CdHgSe₂ (space group P4̄m2), +0.5% biaxial strain in the (001) plane; PET-OMAD-S (machine-learned potential); volume per atom 29 Å³/atom
VNbCN (space group P3m1), -3% biaxial strain in the (0001) plane; r2SCAN; out-of-plane strain ε⊥ for the (0001) orientation 1.477 %
pyrochlore Y₂Mn₂O₇; PBEsol; volume per atom 11 Å³/atom; vs measured: volume = 11.06 Å³/atom (298 K, diffraction)
cubic lanthanum iron oxide (space group Pm3̄m); PBEsol (remark: doubtful); maximum local spin moment 2.243 μB; vs measured: LaFeO3 (orthorhombic perovskite, Pnma): ordered moment = 4.6 μB (for Fe)
MnCoNi₆ (space group Pmm2); MEAM (force field); VRH shear modulus G 82.93 GPa; Hill-averaged Young's modulus 216.8 GPa
GaAlNP (space group P3m1), -3% uniaxial strain along [11-20]; MACE-MPA-0+D3(BJ) (machine-learned potential); volume per atom 15 Å³/atom
NbWO4 (space group Cmmm), -1.6% biaxial strain in the (100) plane; PBE; density of states N(E) averaged over approximately EF ± 0.2 eV 0.485 states/eV per atom; total energy per atom referenced to zero strain 11.60 meV atom⁻¹; mean in-plane normal stress in the tension-positive convention -10.68 GPa
FeCoPt₂B₄ (space group Pm); LDA; lattice parameter along the a axis 3.817 Å; b lattice parameter 3.020 Å; cell length c 6.297 Å; ρ_calc 12.54 g/cm³; nearest-neighbor distance averaged over all atoms 1.945 Å; β angle of the conventional unit cell 90.13 degrees
YSc₄N₅ (space group Immm); PET-OMAD-S+D3(BJ) (machine-learned potential); lowest Γ-point phonon frequency excluding acoustic modes (imaginary reported as negative) 167.8 cm-1
Ti3Fe5 (space group Im-3m); PW91 (remark: doubtful: it includes the strain energy of another functional's geometry); formation energy from the elements -0.3 eV/atom
MgLaScO₄ (space group I4mm), on the lattice of MgLaLuO4; r2SCAN (remark: doubtful); directional harmonic mean hole mass ⟨1/mh*⟩⁻¹ 1.855 m₀
NaTaS3 (space group R3c); r2SCAN; static dielectric constant 37
Sr2TiSnO6 (space group Fm-3m); PBEsol; ρ_calc 5.780 g/cm³; nearest-neighbor distance averaged over all atoms 2.124 Å; lattice parameter along the a axis 7.953 Å; Ti-site bond length averaged over the 6 nearest neighbours 1.940 Å
Sr2HfSnO6 (space group P4/mmm); PBE; calculated bandgap energy 2.7 eV
MoSeTe (space group P63mc); r²SCAN+rVV10; calculated smallest direct gap 1.303 eV
TiSiO4 (space group P321); PBEsol; volume per atom 19 Å³/atom